First-principles data

We ran HSE06@PBE on an ultrathin sheet of AlBSb2 and found that its electron affinity is 3.73 eV. We ran r2SCAN+rVV10 on monoclinic Pt3Pd5Si8 in Pm, monoclinic (+3.6% shear strain between [001] and [010]) and found that its density of states within about 0.4 eV of the Fermi level is 0.247 states/eV per atom. When orthorhombic HYO2 in Pmn2_1, orthorhombic is calculated with DFT (PBEsol), the volume is 11.3 Å³ per atom. When trigonal CdZnS2 in P3m1, trigonal (at 6 GPa) is calculated with r2SCAN+SOC, the volume is 20.7 Å³ per atom. When trigonal CoCuIn3 in P3m1, trigonal (+2% biaxial strain in the (11-20) plane) is calculated with DFT (PBE), the lattice constant a is 4.534 Å, the lattice constant c is 5.501 Å, the density is 8.071 g/cm³, the mean distance to the nearest neighbour is 2.685 Å, the shortest distance from In to its first shell of neighbours is 2.639 Å and the longest distance from In to its first shell of neighbours is 3.447 Å. We ran PBE+U on monoclinic Li4TaFe3O8 in P2, monoclinic and found that its lattice constant a is 5.207 Å, its lattice constant b is 6.171 Å, its lattice constant c is 5.207 Å and its β of the conventional cell is 108.9 °. When NbW2CN2 in P-6m2 (-1.2% uniaxial strain along [0001]) is calculated with DFT-LDA, the mean transverse strain is 0.285 %. When B2 lithium chloride is calculated with GW (G0W0 from PBEsol), the computed band gap is 6.52 eV. Experimentally, LiCl (NaCl structure, Fm-3m) has a band gap of 9.5 eV (approximate value). We ran DFT (PBE) on monoclinic Ga8P7Sb in Cm, monoclinic (+4.5% uniaxial strain along [010], other dimensions held) (remark: doubtful: the gap is so narrow that the bands may be inverted) and found that its mean electron mass is 0.13 electron masses. We ran Stillinger-Weber (force field) on rhombohedral CdZnSSe in R3m, rhombohedral (-1% biaxial strain in the (0001) plane) (remark: without LO-TO splitting) and found that its top optical phonon is 431 cm⁻¹. We ran DFT (PBE) on monoclinic InGaO3 in Cm, monoclinic (+1.5% shear strain between [010] and [100]) and found that its mean electron mass is 0.16 electron masses. When rhombohedral Rb6OBr4 in R-3c, rhombohedral is calculated with MACE-MPA-0+D3(BJ) (machine-learned potential), the volume is 36.9 Å³ per atom. Experiment gives it a volume of 36.95 Å³/atom (diffraction).